{"formula": "potassium hydrogen sulfide", "sg": "#11", "xc": "BEEF-vdW", "minimum optical phonon frequency ω_min at the Γ point (imaginary modes negative) [1/cm]": 58.65}
{"formula": "ordered Sr0.5Ca0.5I0.25Br1.75", "sg": "#8", "xc": "r2SCAN meta-GGA", "remark": "doubtful: it includes the strain energy of another functional's geometry", "enthalpy of mixing ΔH_mix from the P2/m end members SrCaI4 and SrCaBr4 [meV atom⁻¹]": 1.725}
{"formula": "HfMoSn2S8", "sg": "C2/m", "case": "at 0.5 GPa", "xc": "r²SCAN+SOC", "D(E) averaged from about 0.4 eV below to about 0.4 eV above E_F [states/eV per atom]": 0.433}
{"formula": "ordered VW0.5Mo0.5", "sg": "#225", "case": "on the lattice of Ta2WMo", "xc": "PET-MAD-S 1.6 (machine-learned potential)", "minimum optical phonon frequency ω_min at the Γ point (imaginary modes negative) [1/cm]": 129.5}
{"formula": "SrCr2C2", "sg": "I4/mmm", "xc": "r2SCAN meta-GGA", "D(E) averaged from about 0.2 eV below to about 0.2 eV above E_F [states/eV per atom]": 0.451, "spin polarization around the Fermi energy [%]": 24.42, "largest single-site spin moment (m_max) [μB]": 1.841}
{"formula": "TaTiW6", "sg": "#123", "xc": "PBEsol+DMFT", "maximum dynamically screened moment of a d shell in the paramagnetic state [μB]": 0.088, "highest instantaneous on-site magnetic moment of the d electrons [μB]": 1.587, "quasiparticle mass enhancement": 1.022}
{"formula": "1T-silicon ditelluride", "case": "+1% uniaxial strain along [11-20]", "xc": "rVV10", "V/N [Å³ per atom]": 28.8}
{"formula": "TiNbNi", "sg": "I4mm", "xc": "r²SCAN+rVV10", "V/N [Å³ per atom]": 15.0}
{"formula": "Cs5AuO2Te", "sg": "P4/mmm", "xc": "r2SCAN meta-GGA", "calculated min. direct gap [eV]": 1.462}
{"formula": "KTlS2", "sg": "#187", "xc": "HSE06 hybrid DFT", "calculated band gap [eV]": 2.16}
{"formula": "Sr2Ag", "sg": "I4/mmm", "case": "on the lattice of Ba2Ag", "xc": "BLYP", "remark": "doubtful: it relaxed to a cell whose proportions differ from the given one's by over 8%", "D(E) averaged from about 0.2 eV below to about 0.2 eV above E_F [states/eV per atom]": 0.881, "mean magnitude of the group velocity on the Fermi surface [10⁵ m/s]": 4.460}
{"formula": "cubic perovskite CsHgF3", "case": "-3.6% biaxial strain in the (111) plane", "xc": "GW (G₀W₀@PBE)", "calculated min. direct gap [eV]": 4.796}
{"formula": "ZrSn3S4Se4", "sg": "P3m1", "xc": "r²SCAN+D3(BJ)", "remark": "doubtful", "direction-averaged hole mass m_h (harmonic mean) [m_e]": 0.590}
{"formula": "MnIrRhSn", "sg": "Pmmm", "xc": "DFT-LDA", "remark": "not the ground state", "magnetic moment per atom [Bohr magnetons per atom]": 1.03}
{"formula": "lead(II) telluride", "sg": "#194", "case": "+1.6% uniaxial strain along [11-20]", "measured": "unstrained PbTe (Fm-3m): highest zone-centre phonon = 31.7 cm⁻¹ (a transverse optical mode, at 300 K)", "xc": "GFN1-xTB (tight binding)", "remark": "without LO-TO splitting", "maximum zone-center phonon frequency (no LO-TO splitting) [1/cm]": 161}
{"formula": "ZrSnSSe3", "sg": "Cm", "xc": "rVV10", "remark": "doubtful: it relaxed to a cell whose proportions differ from the given one's by over 8%", "V/N [Å³ per atom]": 25.9}
{"formula": "NiAg2Cu3", "sg": "#10", "xc": "r²SCAN+rVV10", "V/N [Å³ per atom]": 13.0}
{"formula": "Ba2MgTeO6", "sg": "Fm-3m", "measured": "highest zone-centre phonon = 724 cm⁻¹ (powder, Raman)", "xc": "MACE-MPA-0+D3(BJ) (machine-learned potential)", "remark": "without LO-TO splitting", "maximum zone-center phonon frequency (no LO-TO splitting) [1/cm]": 685}
{"formula": "BeCd2S2Se", "sg": "#44", "xc": "vdW-DF2", "remark": "without LO-TO splitting", "maximum zone-center phonon frequency (no LO-TO splitting) [1/cm]": 461}
{"formula": "YLuVAsO8", "sg": "#119", "xc": "r2SCAN meta-GGA", "remark": "without LO-TO splitting", "maximum zone-center phonon frequency (no LO-TO splitting) [1/cm]": 922}
{"formula": "Rh2NiInB", "sg": "#123", "xc": "DFT (PBEsol)", "remark": "doubtful", "ab-plane electron-phonon resistivity at room temperature [micro-ohm cm]": 20.30, "c-axis resistivity due to electron-phonon scattering at room temperature [micro-ohm cm]": 38.20, "electron-phonon coupling strength λ": 0.070, "electron mean free path (EMFP) at room temperature [nm]": 30.27}
{"formula": "InGaNAs", "sg": "Pmc21", "xc": "DFT (PBEsol)", "Debye temperature derived from elastic moduli [K]": 327.9}
{"formula": "Sr2Pt2Sn", "sg": "#71", "xc": "PET-OMat-S (machine-learned potential)", "V/N [Å³ per atom]": 25.8}
{"formula": "TiPdSi", "sg": "#62", "xc": "DFT-LDA", "V/N [Å³ per atom]": 14.1}